First-principles data

Compound; Space group; Case; expt.; Functional; Remark; Result
PtS2; Pa-3; -; PtS2 (P-3m1): band gap 0.95 eV; GGA-PBE; -; calculated E_gap 0.00 eV
1T-HfS2; P-3m1; Cl substituting for S, 12.5% Cl; undoped HfS2 (1T, CdI2-type, P-3m1): band gap 1.99 eV (300 K, optical absorption); LDA; -; "calculated largest E_g near the Fermi energy 0.839 eV; calculated HOMO-LUMO energy gap ΔE_HL 0.000 eV"
(11-20) ZrMoN2 surface; P-6m2, no. 187; 7.4 Å slab; -; LDA; doubtful: it includes the strain energy of another functional's geometry; surface formation energy 2.13 J/m²
(110) zinc blende GaBi surface; -; 6.7 Å slab; -; r2SCAN+rVV10; doubtful: it includes the strain energy of another functional's geometry; surface formation energy 0.53 J/m²
H5P3O10; P-1, no. 2; -; -; MACE-MPA-0+D3(BJ) (machine-learned potential); -; E_form -1.81 eV per atom
Mg3La; Fm-3m; (110) surface, 10.5 Å film; -; GGA-PBEsol; -; workfunction 3.58 eV
Ga2AsSb; Pmc21; -; -; GGA-PBE; -; θ_D from the mean sound velocity 275.4 K
(11-20) Cr2SbTe surface; P-6m2, no. 187; 6.0 Å slab; -; HSE; doubtful: this k-mesh is coarse for a metal; workfunction 4.65 eV
(10-10) AlN surface; -; 13.6 Å slab; bulk AlN (wurtzite, P63mc): band gap 6.2 eV (298 K); GGA-PBEsol; -; calculated E_gap 2.69 eV
BaPd2As2; P4/mmm, no. 123; neutral hydrogen interstitial, 30-atom cell, μ_i = μ_i(pure element); -; PET-OMat-S (machine-learned potential); doubtful: it relaxed to a cell whose proportions differ from the given one's by over 8%; formation enthalpy 0.15 eV
HfTaC2; P4/mmm; (110) surface, 6.8 Å film; -; GGA-PBEsol; -; surface formation energy 1.80 J/m²
Li2Sr2CTe; Pmn21; -; -; GGA-PBEsol; -; "lattice parameter a 4.101 Å; unit cell dimension b 7.497 Å; lattice parameter c 8.483 Å"
InGa2Al2SbAs4; Cm, no. 8; -; -; AM05; -; calculated E_gap 0.27 eV
(11-20) 2H-GaSb surface; -; 8.6 Å slab; -; GGA-PBEsol; -; "average nearest-neighbour interatomic distance 2.625 Å; distance between the top and bottom atomic planes of the slab 6.965 Å; minimum nearest-neighbour distance 2.608 Å"
zinc-blende GaP; F-43m; (110) surface, 15.6 Å film; ionisation energy 5.98 eV (single crystal, (110) face, 1x1 surface); GGA-PBE; -; ionization potential (IP) 5.30 eV
Nb2WMoO8; Pmmm, no. 47; -; -; GGA-PBE; -; DOS within ~0.4 eV of E_F 0.461 states/eV per atom